First-principles data

LDA gives GaAu3 [Pm-3m] a wavenumber of the lowest-lying optical phonon at the Brillouin zone centre (negative if imaginary) of 58.36 cm^-1.
PBE gives BiSn [P6_3/mmc] a volume of 33 Å^3/atom.
PBEsol gives WTiB3 [Cmcm] a volume of 9 Å^3/atom.
PBE gives sodium iron arsenide [P4/nmm] (uniaxial [001] strain of -1%) (remark: doubtful) an average transverse strain of 0.204 %.
MACE-MPA-0 (machine-learned potential) predicts that CaCu5-type Co5La (under uniaxial strain of +1% in the [1-100] direction, other dimensions fixed) has an E_strain of 0.577 meV/atom and a uniaxial stress σ (positive in tension) of 1.253 GPa.
PBE+U predicts that CaFe3Ru4O12 [Im-3] has a length of lattice vector a of 7.581 Å.
LDA gives Al4TeSeS2 [P3m1] (remark: without LO-TO splitting) a maximum zone-center phonon frequency (no LO-TO splitting) of 468 cm^-1.
LAK gives Ta2S5 [Pmmn] (remark: doubtful: it includes the strain energy of another functional's geometry) a ΔHf of -1.0 eV atom⁻¹.
PBEsol predicts that ZrSi2CGe2 [Imm2] has a mean density of states in a window of roughly ±0.2 eV centred on EF of 0.116 states/eV per atom.
HSE03 gives Ti2PbSrO6 [P4mm] a computed electronic band gap of 2.6 eV. Measurements on Pb0.5Sr0.5TiO3 (alloy) find an optical gap of 3.55 eV (film).
PBE+D3(BJ) gives demicheleite-(Cl) (bismuth sulfochloride) a length of lattice vector a of 7.779 Å, a unit-cell edge length b of 3.987 Å, a cell parameter along the c axis of 9.780 Å, a density ρ of 6.054 g/cm^3, an average nearest-neighbor distance of 2.730 Å and a shortest S nearest-neighbour distance of 2.634 Å. In experiments on it, a = 7.75, b = 3.994, c = 9.976 Å (powder X-ray diffraction, on the paper's own axes) and the density is 6.04 g/cm³ (298 K, X-ray).
LAK predicts that GaBP2 [R3m] (-4.5% (0001) biaxial strain, out-of-plane dimension fixed) has an E_strain of 60.09 meV/atom and a half-trace of the in-plane stress tensor (compression negative) of -14.26 GPa.